Calculated properties

According to r2SCAN+D3(BJ), monoclinic Sn3S2Se4 [C2/m] (remark: doubtful) has a directionally averaged hole effective mass (harmonic mean) of 2.232 m_e.

According to SCC-DFTB (tight binding), 2H-Ag (10-10) (thickness t = 4.9 Å) has a density of states N(E) averaged over approximately E_F ± 0.2 eV of 0.354 states/eV per atom.

At the rVV10 level, F(i)^0 in trigonal GaGe2SbTe5 [P3m1] (36-atom supercell, referenced to the pure elements) shows a formation enthalpy of -2.45 eV.

At the MACE-MPA-0 (machine-learned potential) level, monoclinic Ni2Cu3 [C2/m] shows a shear modulus (VRH average) of 61.51 GPa and a VRH Young's modulus of 162.6 GPa.

According to PBEsol, orthorhombic HfNiGeSi (100) [Pmn21] (thickness t = 5.8 Å) has a ⟨d_NN⟩ of 2.456 Å, a geometric slab thickness excluding atomic radii of 4.391 Å and a min. internuclear distance of 2.290 Å.

Experimentally, the (110) surface of GaSb (F-43m) has an ionisation energy of 4.91 eV ((110) face). According to PBE, GaSb (110) (thickness t = 8.8 Å) has an ionization potential of 4.55 eV.

According to PBEsol, cubic MoTi (110) [Pm-3m] (thickness t = 4.4 Å) has a density of states N(E) averaged over approximately E_F ± 0.2 eV of 1.549 states/eV per atom.

According to PBEsol, tetragonal Nb5CN4 [I4/m] has a density of states N(E) averaged over approximately E_F ± 0.2 eV of 0.388 states/eV per atom, a shear modulus (VRH average) of 151.4 GPa, a VRH Young's modulus of 393.4 GPa, a stiffness matrix element C11 of 591.9 GPa, a stiffness matrix element C12 of 207.8 GPa and a stiffness matrix element C13 of 153.6 GPa.

According to optB86b-vdW, Sn(Ga) (site 2 of 2) in trigonal In2Ga2Se3Te [P3m1] (site fraction 1/8) (remark: doubtful: it includes the strain energy of another functional's geometry) has a substitutional energy of 0.85 eV.

According to r²SCAN, Br(S) (next to 1 Hg and 3 Zn) in hexagonal HgZnS2 [P63mc] (site fraction 1/16) has a substitutional energy of 0.87 eV.

At the PBE level, the (110) surface of PtPdNi2 [Pmmm] (6.5 Å film) shows a density of states N(E) averaged over approximately E_F ± 0.2 eV of 1.652 states/eV per atom, a spin polarisation of the electronic states near the Fermi level of -69.42 % and a maximum local spin moment of 0.946 Bohr magnetons.

At the PET-OMAD-S (machine-learned potential) level, Hf4C3N [Pm-3m] shows a largest normal-mode wavenumber at the simulation cell's Brillouin-zone center of 577.6 cm^-1 and an alloy formation enthalpy from the Fm-3m parent compounds HfC and HfN of -65.21 meV per atom.

According to rev-vdW-DF2, rhombohedral YCl [R-3m] has a formation energy of -1.60 eV per atom.

At the PBEsol level, Au(Cd) (site 4 of 4) in trigonal Cd4S3Se [P3m1] (dopant: Au, 25%) shows an a-axis length of 4.108 Å.

According to PBE+D3, triclinic LiCuAgTeS3I [P1] has a directionally averaged hole effective mass (harmonic mean) of 0.658 m_e.

According to PBE, Pb(Al) in tetragonal Al2SbAs [P-4m2] (site fraction 1/16) has an a-axis length of 4.267 Å, a c lattice constant of 6.029 Å, an average distance from the impurity site to the 4 nearest atoms of 2.885 Å and a ΔV_atom/V_atom of 2.471 %.

According to revPBE, In2GaAlSb4 [R3m] has a calculated VBM–CBM gap of 0.00 eV.

At the PBEsol level, MnP-type NiSi [Pnma] shows a density of states N(E) averaged over approximately E_F ± 0.2 eV of 0.264 states/eV per atom.

According to LDA, a neutral H interstitial in Ag5Pb2O6 [P-31m] (26-atom cell) has a density of states N(E) averaged over approximately E_F ± 0.4 eV of 0.156 states/eV per atom.

According to r²SCAN, tetragonal Rb3KH2F2 [I4/mmm] has an a-axis length of 5.703 Å and a c lattice constant of 11.38 Å.

At the r²SCAN level, Au(Ni) in tetragonal RuCoNi2Si8 [P4/mmm] (site fraction 1/4) (remark: doubtful: it includes the strain energy of another functional's geometry) shows a substitutional energy of 1.89 eV.

In the lab, bulk BAs (zinc blende, F-43m) shows a smallest direct gap of 4.12 eV (300 K, spectroscopic ellipsometry). According to PBE, cubic BAs (110) [F-43m] (thickness t = 10.1 Å) has a calculated lowest direct band-gap energy E_dir of 1.668 eV.

At the PBE level, a thin film exposing the (11-20) face of Ge3C (ca. 7 Å thick, outermost germanium exchanged for tin) shows a ⟨d_NN⟩ of 2.124 Å, a thickness excluding van der Waals radii of 7.491 Å and a distance from a substituted site to the nearest host atom in the film of 2.685 Å.

According to PBE, a neutral Ba vacancy (site 1 of 2) in Ba3TaTi2O9 [P4/mmm] (30-atom cell) has a mean radial shift ⟨Δr⟩ of the defect's first neighbours (negative if inward) of 0.037 Å and a maximum host-atom displacement Δr_max of 0.191 Å.

According to PBEsol, eta-TiNi3 (0001) (thickness t = 14.4 Å) has a ⟨d_NN⟩ of 2.454 Å, a geometric slab thickness excluding atomic radii of 12.25 Å and a min. internuclear distance of 2.412 Å.

According to PBE, rhombohedral HfTa3C4 [R-3m] has a density of states N(E) averaged over approximately E_F ± 0.4 eV of 0.290 states/eV per atom.

At the PBEsol level, trigonal Cu3Ni3SeS5 [P3m1] shows a density of 5.342 g cm⁻³, a ⟨d_NN⟩ of 2.200 Å, an a-axis length of 3.616 Å, a c lattice constant of 16.63 Å, an average distance from S to its 4 nearest neighbors of 2.206 Å and an average distance from Se to its 4 nearest neighbors of 2.288 Å.

At the optB88-vdW level, FeB-type ZrSi (100) (thickness t = 6.9 Å) shows a work function of 3.09 eV.

According to r²SCAN, Vac(O)^0 (site 3 of 4) in tetragonal HfTi3O8 [P-4m2] (48-atom supercell) (remark: doubtful: the moment doesn't fit the electron count, so bands are partly filled on this k-mesh) has a net spin magnetic moment per cell of 1.325 Bohr magnetons and a maximum local spin moment of 0.141 Bohr magnetons.

At the PBEsol level, orthorhombic Na3Ag2Cl5 (010) [Immm] (thickness t = 8.3 Å) shows a surface energy per unit area of 0.18 J/m^2.

According to PBE, antifluorite K2PtCl6 (111) (thickness t = 5.8 Å) has an ionization potential of 6.72 eV.

At the r²SCAN level, monoclinic HfZr3C2Si2 [Pm] shows a formation energy of -0.49 eV per atom.